Calculated properties

[r2SCAN] cubic Ta₃LiO₃ (space group Pm3̄m): volume = 11 Å³ per atom
[optB86b-vdW] monoclinic Si₂S₃Cl₂ (space group C2/m): volume = 27 Å³ per atom
[r2SCAN] monoclinic Th₅N₆ (space group C2/m): volume = 17 Å³ per atom
[r2SCAN] Si3N4 (space group P2/m): volume = 11 Å³ per atom [measured: Si3N4 (P63/m): volume 10.39 Å³/atom (200 K, diffraction)]
[HSE06] rhombohedral ordered Hg₀.₅Zn₀.₅O (space group R3̄m): volume = 14 Å³ per atom
[r²SCAN+U] Ti2W3O13 (space group C2221): volume = 13 Å³ per atom
[vdW-DF3-opt2] orthorhombic Pb₂OIF (space group Cmme): volume = 24 Å³ per atom
[r2SCAN] tetragonal Bi₂Pb₂Cu (space group P4bm): volume = 28 Å³ per atom
[r2SCAN] TlY(C2O4)2·4H2O (space group I41/a): volume = 12 Å³ per atom
[HSEsol] BiBO3 (space group P212121): volume = 13 Å³ per atom [measured: BiBO3 (P21/c): volume 13.07 Å³/atom (diffraction)]
[r2SCAN] Ta2C3 (space group R-3m): volume = 11 Å³ per atom
[r2SCAN] monoclinic Hf₁₅PdO₃₂ (space group C2): volume = 12 Å³ per atom
[r2SCAN] orthorhombic Be₄Au₃Pd₂Rh (space group Amm2): volume = 13 Å³ per atom
[HSE06] Zn2GeO4 (space group R-3): volume = 13 Å³ per atom [measured: volume 13.41 Å³/atom (diffraction)]
[r2SCAN] Cs2Ir5O10 (space group C2/m): volume = 13 Å³ per atom
[HSEsol] tetragonal AlMg₂CuTe₄ (space group I4̄): volume = 30 Å³ per atom